DFT results

Compound; Space group; Functional; Remark; Result; experiment
Na2CdCl4; No. 74; r2SCAN meta-GGA; -; bulk modulus B0 25 GPa; -
Ag2CrF6; No. 5; r²SCAN+U; the magnetic order is undecided; "largest local moment 2.29 μB; magnetization 0.18 T; magnitude of the spin polarization at the Fermi level 100 %"; -
AgHgSI; No. 19; r²SCAN+rVV10; -; magnetic moment 0.00 μB/atom; -
BeH(BH4); No. 24; DFT (PBE); -; heat of formation -0.09 eV atom⁻¹; -
Mg2Cd2SeS3; No. 115; r²SCAN+rVV10; -; magnetic moment 0.00 μB/atom; -
strontium yttrium tantalate; No. 87; HSE06 hybrid DFT; -; calculated band gap 5.47 eV; Sr2YTaO6 (P21/c): optical gap = 4.7 eV (at room temperature, from the onset of optical absorption)
GdPtCu3Zn; No. 187; r2SCAN meta-GGA; -; "largest local moment 7.07 μB; magnetization 0.00 T; magnitude of the spin polarization at the Fermi level 0.0 %; min(E_non-FM) − EFM -2 meV per magnetic atom"; -
RbPtCrF6; No. 216; r²SCAN+U; -; calculated band gap 1.83 eV; -
CsK2Bi; No. 225; DFT (PBE); -; magnetic moment 0.00 μB/atom; -
HfMoSn4; No. 140; r2SCAN meta-GGA; -; magnetic moment 0.00 μB/atom; -
Cs2CuO2; Imma; r2SCAN meta-GGA; -; "largest local moment 0.58 μB; magnetization 0.00 T; min(E_non-FM) − EFM -11 meV per magnetic atom"; -
K3Sc3Ti2O10; Cmcm; r²SCAN+rVV10; -; "mass per unit volume 3.27 g/cc; E_hull (compound itself excluded from the hull) 43 meV/atom; cohesive energy 6.21 eV atom⁻¹"; -
CsNaAs2O6; No. 1; r2SCAN meta-GGA; -; heat of formation -1.63 eV atom⁻¹; -
NbSe2Br2; No. 2; HSE06+D3; -; volume per atom 24.5 A^3/atom; volume = 26.08 Å³/atom (diffraction)
BaSrTiGeO6; No. 216; r2SCAN meta-GGA; -; "mass per unit volume 6.16 g/cc; E_hull (compound itself excluded from the hull) 49 meV/atom; cohesive energy 5.87 eV atom⁻¹"; -
Ta3Mn2Fe2As; No. 99; r2SCAN meta-GGA; -; volume per atom 13.6 A^3/atom; -
Cs3NO4; P-43m; r2SCAN meta-GGA; -; volume per atom 22.1 A^3/atom; -
K2Na2O(O2); No. 187; r2SCAN meta-GGA; -; "mass per unit volume 2.55 g/cc; E_hull (compound itself excluded from the hull) 73 meV/atom; cohesive energy 2.95 eV atom⁻¹"; -
Cs2NbVBr6; No. 164; r²SCAN+U+rVV10; -; "largest local moment 2.48 μB; magnetization 0.00 T"; -
NaGeVO5; No. 9; r2SCAN meta-GGA; -; volume per atom 11.9 A^3/atom; -
sodium ferrite; No. 122; r²SCAN+U+rVV10; -; mass per unit volume 3.47 g/cc; NaFeO2 (phase not stated): density = 4.05 g/cm³
BiCuS2; No. 164; r2SCAN meta-GGA; -; volume per atom 22.2 A^3/atom; BiCuS2 (Pnma): volume = 21.85 Å³/atom (diffraction)
MnTcBr4Cl2; No. 5; r²SCAN+U; -; "mass per unit volume 3.92 g/cc; E_hull (compound itself excluded from the hull) -9 meV/atom"; -
LiTbO2; R-3m; HSE06 hybrid DFT; 4f levels left out; calculated band gap 5.93 eV; -
Zn2Al2S5; No. 156; r²SCAN+rVV10; -; bulk modulus B0 69 GPa; -
TlGaO2; No. 64; HSE06 hybrid DFT; -; calculated smallest direct gap 3.30 eV; -
γ-trigermanium tetranitride; No. 227; HSE06 hybrid DFT; -; calculated band gap 3.44 eV; -
LaAgOSe; P4/nmm; r²SCAN+D4; -; heat of formation -2.25 eV atom⁻¹; -
HfIrSn; P-62m; DFT (PBE); -; heat of formation -0.67 eV atom⁻¹; -
bytízite (Cu3SbSe3); -; r²SCAN+rVV10; -; "mass per unit volume 6.41 g/cc; E_hull (compound itself excluded from the hull) 34 meV/atom; cohesive energy 3.50 eV atom⁻¹"; -
Ca5Mn2O7; No. 2; r²SCAN+U; -; calculated band gap 3.50 eV; -
Cs4CuHgO4; No. 15; r²SCAN+rVV10; -; heat of formation -1.12 eV atom⁻¹; -